Computed values

When CaMn2Te3 (space group P-3m1, No. 164) is calculated with PBEsol (remark: not the ground state), the magnetic moment per atom is 1.58 μB per atom.
When MnFe2 (space group C2/m, No. 12) (-2.25% axial strain in the [100] direction) is calculated with vdW-DF-cx (remark: doubtful), the magnetic moment per atom is 0.00 μB per atom.
When a nanosheet of WVS2Te2 is calculated with r2SCAN, the magnetic moment per atom is 0.10 μB per atom.
We ran r2SCAN on MnCuF4 (space group Cmmm) (on the lattice of MnFeF4) and found that its magnetic moment per atom is 0.67 μB per atom.
We ran LDA+U on BaFe2P2O8 (space group P-1, No. 2) (+2.4% strain along the [010] axis, no transverse cell relaxation) and found that its magnetic moment per atom is 0.62 μB per atom.
When KSbCrO4 (space group R-3, No. 148) is calculated with PBE+U, the magnetic moment per atom is 0.43 μB per atom.
When MnSnNBi (space group P3m1, No. 156) is calculated with RPBE (remark: not the ground state), the magnetic moment per atom is 1.00 μB per atom.
When CrPt2CoO4 (space group C2/m, No. 12) (-1.5% (001) biaxial strain) is calculated with PBEsol (remark: doubtful), the magnetic moment per atom is 0.37 μB per atom.
We ran PBEsol on Sm2ZnVO6 (space group P4/mmm) and found that its magnetic moment per atom is 1.10 μB per atom.
We ran PBE+U on LiZnNiF6 (space group P-31c, No. 163) and found that its magnetic moment per atom is 0.00 μB per atom.
When PdCo2RuGe2 (space group P-6m2, No. 187) (P = 20 GPa) is calculated with BLYP, the magnetic moment per atom is 0.00 μB per atom.
We ran r2SCAN on Mn2FeCo (space group Immm, No. 71) (+2.4% (001) biaxial strain) and found that its magnetic moment per atom is 2.81 μB per atom.
When ilmenite TiFeO3 (+1% (0001) biaxial strain) is calculated with PBE, the magnetic moment per atom is 0.80 μB per atom.
We ran PBE+D3(BJ) on VBrCl (space group Cm) (at 0.5 GPa) and found that its magnetic moment per atom is 0.00 μB per atom.
When a nanosheet of VSe2 (+2% in-plane biaxial strain) is calculated with rSCAN, the magnetic moment per atom is 0.33 μB per atom.
We ran TPSS on Mn2SbBr (space group P3m1, No. 156) and found that its magnetic moment per atom is 0.00 μB per atom.
When SrMnSbF (space group P4/nmm, No. 129) (+3% axial strain in the [001] direction) is calculated with PBEsol, the magnetic moment per atom is 0.00 μB per atom.
We ran vdW-DF-cx on CoAl (space group Pm-3m, No. 221) (keeping the IrAl lattice) and found that its magnetic moment per atom is 0.00 μB per atom.
We ran PBE+U on Co2FeNbO6 (space group P2_1/c, No. 14) and found that its magnetic moment per atom is 0.10 μB per atom.
When Cu2Cr2PAs (space group P4mm) is calculated with r2SCAN, the magnetic moment per atom is 0.02 μB per atom.
We ran r2SCAN on ZnCr2O4 (space group Fd-3m) (+1.2% biaxial strain in the (001) plane) (remark: not the ground state) and found that its magnetic moment per atom is 0.86 μB per atom.
When NiFe (space group Pm-3m, No. 221) (P = 2.5 GPa) is calculated with revPBE, the magnetic moment per atom is 1.75 μB per atom. In the lab, Fe0.5Ni0.5 (alloy, Fm-3m) at ambient pressure shows a saturation moment per atom of 1.65 μB (magnetisation).
When MnSnO3 (space group R3c, No. 161) (-4.5% (0001) biaxial strain) is calculated with PBE, the magnetic moment per atom is 0.00 μB per atom.
We ran PBE on Co5Ni2SiGe3 (space group P-6m2, No. 187) and found that its magnetic moment per atom is 0.21 μB per atom.